DFT results

PBEsol+D3(BJ) gives GeSi2O6 in C222 (ε_biax = -0.8% in the (010) plane) (remark: doubtful) an orientationally averaged effective hole mass (harmonic average) of 3.140 m0. PET-MAD-S 1.6 (machine-learned potential) gives ordered Sn0.125Si0.375Ge0.5 in P-4m2 (remark: without LO-TO splitting) an ω_max(Γ) of 397 cm-1. PET-MAD-S 1.6 (machine-learned potential) gives D023 zirconium trialuminide in I4/mmm (ε_biax = +4.5% in the (001) plane) a volume per atom of 18.4 Å³/atom. As measured, unstrained ZrAl3 (I4/mmm) has a volume of 17.28 Å³/atom (diffraction). Tersoff (force field) gives ordered Si0.5Ge0.5 in C2/c (P = 1.5 GPa) a volume per atom of 20.9 Å³/atom. PBEsol predicts that Si8C7Ge in Pm (+2% biaxial strain in the (100) plane) (remark: doubtful) has a ΔE vs. the undeformed cell of 10.06 meV atom⁻¹. GFN1-xTB (tight binding) predicts that ordered CoNiGe0.5Si1.5 in Pm (ε_biax = +2.4% in the (001) plane) has a ΔE vs. the undeformed cell of 8.841 meV atom⁻¹ and an average in-plane stress (tensile positive) of 3.826 GPa. PBEsol gives Fe3Co4Ni5 in P2/m (+3% shear strain between [001] and [010]) an average nearest-neighbor distance of 2.414 Å, a minimum first-shell coordination distance d_min of Co of 2.413 Å and a largest Co–ligand distance in the first coordination shell of 2.498 Å. WC gives hcp Ge in P63/mmc (remark: doubtful) an average electron speed at the Fermi level of 13.62 10⁵ m/s.